DFT results

r2SCAN predicts that Sc6Zr3SO2 (#12) (under +6.75% shear between [001] and [010]) has a mean distance to the nearest neighbour of 2.265 Å, a shortest distance from O to its first shell of neighbours of 2.167 Å and a longest distance from O to its first shell of neighbours of 2.487 Å. HSE06 predicts that TlNbOBr4 (#5) ((010)-plane biaxial strain: -0.8%) has a calculated smallest direct gap of 2.102 eV. r2SCAN+D3(BJ) predicts that C2H4N2S2 (#14) (at 2 GPa) has a lowest optical phonon at the zone centre (negative if imaginary) of 78.49 cm⁻¹. PBEsol gives ordered NaGaSe0.5Te1.5 (#42) ((010)-plane biaxial strain: -2.4%) a lattice constant a of 6.493 Å, a lattice constant b of 11.53 Å, a lattice constant c of 10.94 Å, a density of 5.246 g/cm³, a mean distance to the nearest neighbour of 2.713 Å and a shortest distance from Ga to its first shell of neighbours of 2.433 Å. PBEsol predicts that AgFe2GaTe4 (#39) (remark: not the ground state) has a volume of 28 Å³/atom. TASK gives ReCl6 (#162) a density of states within about 0.2 eV of the Fermi level of 0.500 states/eV per atom, a spin polarisation near the Fermi level of 100 % and a largest spin moment on one atom of 1.130 μB. MACE-MPA-0 (machine-learned potential) predicts that Zn2GeSiAs4 (I-42m) has a shear modulus (Hill average) of 27.40 GPa, a Young's modulus (Hill average) of 71.92 GPa, an elastic constant C11 of 82.87 GPa, an elastic constant C12 of 49.03 GPa, an elastic constant C13 of 53.10 GPa and an elastic constant C33 of 103.5 GPa. HSE06 predicts that Cs2NiBr5 (P4/mmm) has a net moment of 0.0 μB/atom. r2SCAN gives Mg4Au3Ga (#166) a density of 8.931 g/cm³, a mean distance to the nearest neighbour of 2.804 Å, a lattice constant a of 4.633 Å, a lattice constant c of 22.75 Å and a mean distance from the Ga site to its 14 nearest neighbours of 3.025 Å. PBEsol predicts that Ni4PtAl3 (P4/mmm) has a density of states within about 0.2 eV of the Fermi level of 0.434 states/eV per atom. MS1 predicts that Ti2TaMo (P4/mmm) (remark: doubtful: it includes the strain energy of another functional's geometry) has an energy of formation of 0.0 eV/atom. MACE-MPA-0 (machine-learned potential) predicts that In2Li2SrP2 (R-3m) has a lowest optical phonon at the zone centre (negative if imaginary) of 40.67 cm⁻¹. PBEsol gives Hf3GeN (#63) (+1.6% biaxial strain in (100), no Poisson relaxation) a density of states within about 0.2 eV of the Fermi level of 0.388 states/eV per atom, an energy relative to the unstrained cell of 9.818 meV/atom and a mean in-plane stress, positive in tension of 6.191 GPa. MACE-MPA-0 (machine-learned potential) predicts that Ti4Mn3Rh (#123) (under uniaxial strain of -3% in the [110] direction) has a volume of 13 Å³/atom. PBEsol+D3(BJ) gives LaCu2BiO2Te2 (#35) (remark: doubtful: it includes the strain energy of another functional's geometry) an energy of formation of -1.3 eV/atom. TM predicts that B2 RhFe has a density of states within about 0.2 eV of the Fermi level of 0.983 states/eV per atom, a mean Fermi velocity of 3.124 10⁵ m/s, a spin polarisation near the Fermi level of -80.83 % and a largest spin moment on one atom of 3.185 μB. When it is measured, the ordered moment is 3 μB (CsCl structure, for Fe, neutron scattering). SevenNet-0 (machine-learned potential) predicts that Nb2WTiO8 (#65) has a bulk modulus of 179 GPa. GLLB-SC predicts that AsH4Br (#129) (same cell size and shape as PH4Br) has a mean electron mass of 0.70 m_e. HSE12s predicts that As2SeO6 (#68) has a calculated smallest direct gap of 2.666 eV and a median energy of the optical transitions of 6.555 eV. PET-OMat-S (machine-learned potential) gives Zr3Pt2Si4 (#12) a bulk modulus of 160 GPa. PBEsol predicts that PtAgCu6 (#123) (remark: without LO-TO splitting) has a top optical phonon of 238 cm-1. SOGGA predicts that Ba2Ag2Zn4GaPb (C2) (-1.6% uniaxial strain along [010]) has a volume of 23 Å³/atom. TASK gives C6HF2N3O6 (C2) (at 1.5 GPa) (remark: doubtful) a mean electron mass of 5.38 m_e. PBEsol gives BaMg2Cd3 (#123) (same cell size and shape as BaMg2Au3) a density of states within about 0.2 eV of the Fermi level of 0.409 states/eV per atom.